First-principles data

MACE-MPA-0 (machine-learned potential) run on NaBiTi2O6 (Imm2) finished: V/N = 11.8 Å³ per atom
DFT-PBEsol run on SiO2 (C2221, no. 20), sheared by +1.2% between the [100] and [010] axes finished: ε(0) = 4.0; vs experiment: unstrained SiO2 (amorphous, fused quartz): static permittivity 3.78 (at 1 kHz)
DFT-r2SCAN run on Th2As2Se (P-3m1, no. 164) (remark: doubtful) finished: reciprocal of the direction-averaged inverse hole effective mass = 0.782 mₑ
BLYP run on TiRhCu (C2/c) finished: density of states within about 0.2 eV of the Fermi energy = 0.541 states/eV per atom
DFT (LDA) run on CdTl2Cl2 (I4/mmm) finished: electron effective mass m* = 0.30 mₑ
PET-OMAD-S (machine-learned potential) run on intermetallic LiCaRuGa3 (R3m, no. 160), under biaxial strain of +0.75% in the (0001) plane finished: strain energy E_s = 0.744 meV/atom, half-trace of the in-plane stress tensor (compression negative) = 0.925 GPa
AM05 run on SrCuSeF (P4/nmm, no. 129) finished: computed electronic band gap = 1.28 eV; vs experiment: SrCuSeF (P4/nmm): optical gap 2.8 eV (at an unstated temperature, by optical transmission, on a film)
DFT-r2SCAN run on intermetallic Rh2Al3 (I4/mmm, no. 139) finished: V/N = 13.7 Å³ per atom
r²SCAN+rVV10 run on Sc2YN3 (P21/m) (remark: doubtful: it includes the strain energy of another functional's geometry) finished: ΔH_f = -2.18 eV atom⁻¹
PBEsol+DMFT run on intermetallic NbIr2 (I4/mmm, no. 139) finished: long-time d-shell moment in the paramagnet (maximum over sites) = 0.094 μB, instantaneous d-shell moment (maximum over sites) = 1.675 μB, effective mass enhancement = 1.017
DFT-r2SCAN run on cadmium zinc tin arsenide (CdZnSn2As4) (I-4, no. 82), under 1.5 GPa finished: computed electronic band gap = 0.22 eV
HSE12 run on In2GaAs2Sb (P3m1, no. 156), under uniaxial strain of +1.6% in the [0001] direction finished: computed electronic band gap = 0.00 eV
HISS run on intermetallic Zr3Zn (Pmmm, no. 47) (remark: doubtful) finished: average band velocity magnitude at E_F = 3.087 10⁵ m/s
DFT-PBEsol run on lanthanum ruthenium carbide (LaRuC2) (Amm2, no. 38) finished: computed electronic band gap = 0.00 eV
MACE-MPA-0+D3(BJ) (machine-learned potential) run on Rb2Li2CaZnSe4 (C222, no. 21) (remark: without LO-TO splitting) finished: highest phonon wavenumber at q = 0 (without LO–TO splitting) = 381 cm-1
PET-OMAD-S (machine-learned potential) run on scandium tin selenide (Sc2SnSe4) (C2/m, no. 12) finished: K_0 = 44 GPa
DFT (LDA) run on NaTlFe2S4 (Cm) (remark: not the ground state; doubtful) finished: V/N = 19.0 Å³ per atom
DFT-r2SCAN run on R-Nb2O5 (C2/m), -2% uniaxial strain along [001] finished: d_max from Nb to its first coordination shell = 2.209 angstrom, mean transverse strain ε_trans = 0.350 %
DFT-PBEsol run on TaPd2P2 (P-3m1) finished: K_0 = 187 GPa
DFT-PBEsol run on hafnium zirconium molybdenum nitride (HfZrMoN3) (P-6m2, no. 187) finished: K_0 = 292 GPa
SOGGA run on zirconium titanium ruthenium nitride (ZrTi2RuN4) (R3m, no. 160) (remark: doubtful: it includes the strain energy of another functional's geometry) finished: ΔH_f = -1.32 eV atom⁻¹
DFT-HSE06 run on lithium strontium phosphide (LiSrP) (P-6m2, no. 187) finished: computed E_g (direct) = 1.766 eV
LAK run on intermetallic Rh2PtAl3 (P4/mmm, no. 123), keeping the Rh2CuAl3 lattice finished: computed electronic band gap = 0.00 eV
LAK run on calcium aluminum oxide (Ca3AlO) (Pm-3m, no. 221) finished: density of states within about 0.4 eV of the Fermi energy = 0.495 states/eV per atom
DFT-r2SCAN run on calcium cadmium zinc telluride (CaCd3ZnTe5) (R3m, no. 160) finished: ΔH_f = -0.75 eV atom⁻¹
DFT (LDA) run on ordered FeSi0.5Ge0.5 (P4/mmm, no. 123) finished: single-crystal elastic constant C13 = 148.1 GPa, single-crystal elastic constant C33 = 450.0 GPa, single-crystal elastic constant C44 = 66.22 GPa, Hill-averaged Poisson ratio = 0.333, longitudinal wave velocity of the polycrystalline aggregate = 6.703 km/s, transverse wave speed c_T in a polycrystalline solid = 3.354 km/s
LAK run on barium gold indium germanide (BaAuInGe2) (I-4m2, no. 119), keeping the BaAuAgGe2 lattice finished: density of states within about 0.2 eV of the Fermi energy = 0.235 states/eV per atom
DFT-PBEsol run on intermetallic Mo2PtAu (Cmmm, no. 65) (remark: without LO-TO splitting) finished: highest phonon wavenumber at q = 0 (without LO–TO splitting) = 200 cm-1
DFT-HSE06 run on cadmium mercury tin sulfide (Cd3HgSn4S4) (Cm, no. 8) finished: density of states within about 0.4 eV of the Fermi energy = 0.153 states/eV per atom
SCAN+rVV10 run on WMo2Se2Te4 (P3m1, no. 156), +2% biaxial strain parallel to (0001), zero out-of-plane strain finished: half-trace of the in-plane stress tensor (compression negative) = 3.264 GPa
r²SCAN+rVV10 run on Sr3Sc2O5Te (P4/mmm, no. 123) finished: median of the energy distribution of optical transitions = 6.823 eV
SevenNet-l3i5 (machine-learned potential) run on strontium cobalt germanide (SrCo2Ge2) (I4/mmm, no. 139) (remark: without LO-TO splitting) finished: highest phonon wavenumber at q = 0 (without LO–TO splitting) = 264 cm-1